Calculated properties

We ran DFT (LDA) on Hf2TaSe4Te2 (space group C2/m) (remark: doubtful: it includes the strain energy of another functional's geometry) and found that its formation energy is -0.94 eV per atom.

When BaSr2Fe2SnO9 (space group P-3m1) is calculated with DFT (LDA) (remark: doubtful: it includes the strain energy of another functional's geometry), the formation energy is -2.38 eV per atom.

When ZrTiTe3 (space group P21/m) is calculated with PET-OMat-S (machine-learned potential), the formation energy is -0.83 eV per atom.

When AuAgIn (space group P4/nmm) is calculated with hybrid DFT (HSE06) (remark: doubtful: it includes the strain energy of another functional's geometry), the formation energy is -0.11 eV per atom.

We ran rVV10 on Hf3TiBi4 (space group Pmmn) and found that its formation energy is -0.12 eV per atom.

We ran hybrid DFT (HSE06) on LaRhAl2 (space group Cmcm) (remark: doubtful: it includes the strain energy of another functional's geometry) and found that its formation energy is -0.93 eV per atom.

When pyrite-type RhO2 is calculated with hybrid DFT (HSE06) (remark: doubtful: it includes the strain energy of another functional's geometry), the formation energy is -0.63 eV per atom. When RhO2 (P42/mnm) is measured, the formation enthalpy is -245 kJ/mol (extrapolated from measurements at 850 to 1,050 K, at 298 K, from a solid-state electrochemical cell's emf).

When GeSi2O6 (space group C2/c) is calculated with MACE-MPA-0 (machine-learned potential), the formation energy is -2.57 eV per atom.

When WV3Se8 (space group Cm) is calculated with HSE06+D3(BJ) (remark: doubtful: it includes the strain energy of another functional's geometry), the formation energy is -0.76 eV per atom.

We ran DFT (r2SCAN) on TaWO4 (space group Cm) (remark: doubtful: it includes the strain energy of another functional's geometry) and found that its formation energy is -2.26 eV per atom.

We ran DFT (PBEsol) on Zr2NbTi3Ge2Si (space group Amm2) and found that its formation energy is -0.80 eV per atom.

When CsAuClF2 (space group C2/m) is calculated with r2SCAN+SOC, the formation energy is -1.71 eV per atom.